crystal  symmetry  method  atomic volume [Å3/atom]  experiment
actinium iodide (AcI3)  Cmcm  r2SCAN+rVV10  41.2  -
Ga1 Ge1 Ni6  Fm-3m  r2SCAN meta-GGA  11.1  -
Ca1 Li2 N4 Na1 P1 Sr1  P2_1  HSE06 hybrid DFT  12.7  -
scandia (Sc2O3)  C2/m  r2SCAN+rVV10  11.9  Sc2O3 (Ia-3): volume = 11.92 Å³/atom (diffraction)
Co1 Pt2  C2/m  r2SCAN meta-GGA  14.1  -
Br2 Ge3 I4  P-3m1  r2SCAN+rVV10  33.5  -
TaNbC2  P4/nmm  DFT (PBEsol)  11.0  -
Nb14 O28 Sr5  P-6  r2SCAN meta-GGA  14.2  -
In1 K1 Rb2 Sb2  Ibam  r2SCAN meta-GGA  41.5  -
Ga1 Hf1 Se3  R3m  r2SCAN+rVV10  23.9  -
K2 Se14 Zn13  P-4m2  r2SCAN+rVV10  23.1  -
Al1 Cu1 S1 Te1  Cc  B3LYP  23.8  -